Calculated properties

When B3As2Sb [P3m1] is calculated with DFT-PBEsol, the mean atomic volume is 15.1 A^3/atom.
When In2AsP [P-4m2] (-1.2% biaxial strain in the (001) plane) is calculated with DFT-r2SCAN, the mean atomic volume is 26.8 A^3/atom.
When Rb2NaBiCl6 [P4/mmm] (+1% biaxial strain in the (001) plane) is calculated with PET-OMAD-S+D3(BJ) (machine-learned potential), the mean atomic volume is 31.3 A^3/atom.
When Al3 As1 P2 [P3m1, trigonal] is calculated with DFT-r2SCAN, the mean atomic volume is 21.3 A^3/atom.
When rock-salt lanthanum monosulfide is calculated with optB88-vdW, the mean atomic volume is 25.6 A^3/atom. As measured, it has a volume of 25.08 Å³/atom (diffraction).
When Au2 In1 Lu1 [Fm-3m, cubic] is calculated with DFT-PBE, the mean atomic volume is 20.7 A^3/atom. Experiment gives it a volume of 19.84 Å³/atom (diffraction).
When C3 Ge3 Si5 Sn1 [P3m1, trigonal] (uniaxial strain ε = +0.5% along [0001]) is calculated with PET-MAD-S 1.6 (machine-learned potential), the mean atomic volume is 16.3 A^3/atom.
We ran DFT-PBE on Co1 Ni1 Si2 [Pmc2_1, orthorhombic] ((010) biaxial strain, ε = -1.5%) and found that its mean atomic volume is 11.8 A^3/atom.